Simulation summary

FeSe2 [Pa-3] was studied in r²SCAN, where its electronic dielectric permittivity εel (r2SCAN meta-GGA) equals 17.65.
Within PBEsol+DMFT at 600 K, paramagnetic, Li2MnSiO4 [Pmn21] (double counting: following, kelvin: 600) is found to have a DMFT band gap in the paramagnetic phase of 5.2 eV, a largest persistent on-site moment along one axis in the paramagnetic DMFT solution of 4.8 μB and a highest DMFT-calculated instantaneous local moment along the quantization axis of 4.86 μB.
Within r²SCAN+rVV10, CaNpF₆ [P6̄m2] (remark: the magnetic order is undecided) is found to have a net magnetization of 0.38 μ_B/atom.
LuNi3Zn2 [P6/mmm] was studied in r²SCAN, where its formation energy from the elements equals -0.39 eV/atom.
Within GGA-PBE, Cr3Be [Pm-3n] is found to have a bulk modulus B0 of 225 GPa.
Within r²SCAN, Cs₂NbSBr₅ [I4mm] is found to have a calculated density of 4.14 g cm⁻³, an energy relative to competing phases of -12 meV/atom and an E_coh of 3.48 eV/atom.
YMg₂Ni₉ [R3̄m] was studied in r²SCAN, where its bulk modulus B0 equals 149 GPa.
Within r²SCAN+U, FePd2O6 [P2] is found to have a formation energy from the elements of -0.74 eV/atom.
Within HSE, Li₂MgBr₄ [I4̄2m] is found to have a calculated E_gap of 5.80 eV.
Within r²SCAN+rVV10, NaZn₄Sb₃ [R3̄m] is found to have a formation energy from the elements of -0.15 eV/atom.
Within HSE, Te₆Br₂Cl₂ [P1̄] is found to have a calculated E_gap of 1.33 eV.
Lu₂Sc₇Cl₁₁ [Amm2] was studied in r²SCAN, where its formation energy from the elements equals -1.81 eV/atom.
FeBeSi [Fdd2] was studied in HSE, where its calculated E_gap equals 1.53 eV.
Within HSE, AgCuS [Cmcm] is found to have a calculated E_gap of 1.61 eV. When AgCuS (room-temperature orthorhombic (beta), Cmc21) is measured, the band gap is 1.25 eV (powder, 300 K, diffuse reflectance).
Within r²SCAN, ScCo₄Cu [F4̄3m] is found to have a calculated density of 7.51 g cm⁻³, an E_coh of 4.55 eV/atom and an electronic DOS g(EF) of 0.736 per eV per atom.
Within r²SCAN+U+rVV10, MnICl [Pmn2₁] is found to have a calculated E_gap of 2.73 eV.
Within GGA-PBE, Ta₂BAs [P6₃/mmc] is found to have a bulk modulus B0 of 204 GPa.
Within GGA-PBE, LaAu [Pm3̄m] is found to have a formation energy from the elements of -0.78 eV/atom.
LiBN₂H₆ [P1] was studied in HSE, where its volume per atom equals 8.7 Å^3/atom.
Within r²SCAN with independent particles and HSE06's gap, at 589 nm, Mg₂ZnP₂ [P3̄m1] (gap: HSE06, wavelength: 589, thickness: 500) is found to have a refractive index at a wavelength of 589 nm of 3.41 and a double refraction for 589 nm light of 0.176.
Within r²SCAN+D4, PI₃ (phosphorus triiodide) [P6₃] is found to have a net magnetization of 0.00 μ_B/atom.
Within r²SCAN, Rb₂Pb₂O₃ [I2₁3] is found to have a formation energy from the elements of -1.40 eV/atom.
Within r²SCAN, TiCoBe2Ge [I4/mmm] is found to have a volume per atom of 11.5 Å^3/atom.
Within r²SCAN+rVV10, CrCl₂·2H₂O [C2/m] is found to have a formation energy from the elements of -1.22 eV/atom. In the lab, CrCl2(H2O)2 (phase not stated) shows a formation enthalpy of -237 kcal/mol, or -1.14 eV/atom (298 K).